We ran GGA-PBE on the (11-20) surface of delafossite AgAlO2 in R-3m (7.3 Å film) and found that its calculated E_gap is 1.39 eV. In the lab, bulk AgAlO2 (3-layer polytype, R-3m) shows a band gap of 3.2 eV (powder, diffuse reflectance).
When the (001) face of molybdenum(IV) oxide in No. 227 (8.1-Å-thick slab) is calculated with r²SCAN+rVV10, the ionisation energy is 4.41 eV.
We ran HSE06@PBE on NaBiSe2 in No. 160 and found that its calculated E_gap is 1.78 eV.
We ran GGA-PBEsol on ordered Cd0.75Zn0.25S in No. 25 and found that its E_form is -0.67 eV per atom.
We ran GGA-PBEsol on the (10-10) face of InGaAlAs3 in No. 186 (3.5-Å-thick slab) and found that its surface energy is 0.50 J/m^2.
When the (100) face of NbW2Mo2 in No. 12 (13.1-Å-thick slab) is calculated with GGA-PBE, the surface energy is 3.36 J/m^2.
When the (100) face of ordered Hf0.5Ti0.5O2 in No. 12 (10.1-Å-thick slab) is calculated with RPBE, the ionisation energy is 5.59 eV.
When an ultrathin sheet of GeBi2Te4 in No. 160 (number of layers: 2) is calculated with r²SCAN+rVV10, the cleavage energy Ecl is 0.35 J/m^2.